Sc3PS2 (Immm)
functional: GGA-PBEsol
atomic volume: 17.5 Å³ per atom

GaInZrTa (#99)
functional: PET-OMAD-S (machine-learned potential)
atomic volume: 18.4 Å³ per atom

NbTaS (#11), 2 + 2 superlattice
functional: HSE06+D3(BJ)
atomic volume: 15.8 Å³ per atom

Co3Mn (#123)
functional: MEAM (force field)
atomic volume: 11.2 Å³ per atom

ordered Ca2Pt2Zn0.5Cd0.5 (#59), 2 + 2 superlattice
functional: GGA-PBEsol
atomic volume: 21.1 Å³ per atom

GaAlIn2N3As (#156), 2 + 2 superlattice
functional: GGA-PBEsol
atomic volume: 15.8 Å³ per atom

AlPdNi (#125), 2 + 2 superlattice
functional: MACE-MPA-0 (machine-learned potential)
atomic volume: 13.9 Å³ per atom

D022 TiAl3 (I4/mmm)
functional: PET-OMat-S (machine-learned potential)
atomic volume: 15.8 Å³ per atom

Ba4Hg3Ga (Pmm2)
functional: r²SCAN
atomic volume: 37.3 Å³ per atom

ZrNi (#11)
functional: PET-OMat-S (machine-learned potential)
atomic volume: 16.7 Å³ per atom
experiment: ZrNi (Cmcm): volume = 16.65 Å³/atom (diffraction)

AuAgTi6 (#210), 2 + 2 superlattice
functional: BEEF-vdW
atomic volume: 16.9 Å³ per atom

ordered Ta1.5Nb1.5Pt (#155), 1 + 1 superlattice
functional: GGA-PBEsol
atomic volume: 16.9 Å³ per atom

AuO (C2/m)
functional: r²SCAN+D3(BJ)
atomic volume: 15.1 Å³ per atom

h-Al2Ti
functional: GGA-PBEsol
atomic volume: 15.6 Å³ per atom
experiment: volume = 16.09 Å³/atom (diffraction)

Mo2Pd3Au3 (Pmmm), 1 + 1 superlattice
functional: GGA-PBEsol
atomic volume: 15.4 Å³ per atom

Al2PdNiMg4 (#187), 3 + 3 superlattice
functional: r²SCAN
atomic volume: 17.3 Å³ per atom